compound  symmetry  theory  compression modulus [GPa]  lab value
Cu3PS4  I-42m  r2SCAN  89  -
Lu3CuO6  P-1  r²SCAN+U  167  -
Ta2N3  P-4m2  r²SCAN+rVV10  362  Ta2N3 (Pnma): bulk modulus 319 GPa (powder, experimental bulk modulus from cited work)
HfIrSn  F-43m  r2SCAN  159  -